First-principles data

Compound, Space group, Case, Theory, Remark, Result, experimental value
Al5 Ti3, No. 47, +1.5% biaxial strain in the (001) plane, rSCAN, -, theoretical band-gap energy 0.00 eV, -
Hf4ZrC5, I4/mmm, +0.75% biaxial strain in the (001) plane, DFT (PBE), -, strain along the (001) plane normal -0.296 %, -
Al1 Ga1 O3, No. 8, -2% biaxial strain in the (010) plane, DFT (PBE), -, theoretical band-gap energy 3.24 eV, "Al1 Ga1 O3 (alloy, R-3c): band gap = 6.45 eV (film, XPS energy-loss onset)"
LaAlO3, Imma, -, DFT (PBEsol), -, ε(0) 26.3, "LaAlO3 (rhombohedral perovskite, R-3c): static permittivity = 24 (approximate value)"
fluorite-type CoSi2, Fm-3m, -1% uniaxial strain along [111], SevenNet-0 (machine-learned potential), -, average volume per atom 12.8 Å³/atom, unstrained CoSi2 (Fm-3m): volume = 12.87 Å³/atom (diffraction)
Cl8 Ga1 Ta1, No. 3, -, PET-OMat-S+D3(BJ) (machine-learned potential), -, shear modulus (VRH average) 4.29 GPa; Hill-averaged Young's modulus 10.77 GPa; Poisson's ratio (Voigt–Reuss–Hill average) 0.254, -
ordered In0.4Ga0.4Al0.2N, No. 20, -, DFT (PBE), -, density ρ 5.902 g/cm³; ⟨d_NN⟩ 2.006 Å; a 4.701 Å; length of lattice vector b 23.74 Å; c lattice constant 4.700 Å, -
AgVS3, R3c, -, DFT (PBEsol), doubtful, shear modulus (VRH average) 21.28 GPa; Hill-averaged Young's modulus 58.40 GPa; c11 139.4 GPa; c12 72.78 GPa; c13 58.04 GPa; c33 75.26 GPa, -